Q: What does DFT-PBEsol give for Ti3AlC (space group Pm-3m)?
A: The volume is 14.2 Å³ per atom.

Q: What does PET-OMAD-S (machine-learned potential) give for γ-titanium monoaluminide (+3% (001) biaxial strain)?
A: The volume is 16.1 Å³ per atom.

Task: estimate the optB88-vdW result for NaCl-type tin monoarsenide (at 3 GPa).
Answer: volume 24.3 Å³ per atom

Q: What does DFT-PBEsol give for In2AlP2As (space group I-4m2)?
A: The volume is 24.4 Å³ per atom.

Task: estimate the DFT-PBEsol result for clausthalite (lead(II) selenide).
Answer: volume 28.5 Å³ per atom
In the lab, it shows a volume of 28.67 Å³/atom (298 K, diffraction).

Task: estimate the DFT-PBE result for V2AlC MAX phase (space group P63/mmc).
Answer: volume 12.0 Å³ per atom

Task: estimate the DFT (r2SCAN) result for wurtzite cadmium(II) telluride (at 6 GPa).
Answer: volume 31.5 Å³ per atom
Measurements on CdTe (F-43m) at ambient pressure find a volume of 34.01 Å³/atom (diffraction).

Q: What does PET-OMAD-S (machine-learned potential) give for B2 YCu?
A: The volume is 20.1 Å³ per atom.

Q: What does DFT-PBEsol give for BAl2PAs2 (space group P3m1, trigonal)?
A: The volume is 19.0 Å³ per atom.

Q: What does revPBE+D3(BJ) give for CuAu-ordered GaAs0.5Sb0.5 (space group P-4m2, tetragonal)?
A: The volume is 25.5 Å³ per atom.

Task: estimate the Tersoff (force field) result for ordered Ge0.25Si0.75 (space group P3m1, trigonal) (-0.8% (0001) biaxial strain).
Answer: volume 20.4 Å³ per atom

Q: What does optB88-vdW give for ω-titanium?
A: The volume is 16.8 Å³ per atom.
Experimentally, Ti (P63/mmc) has a volume of 17.64 Å³/atom (diffraction).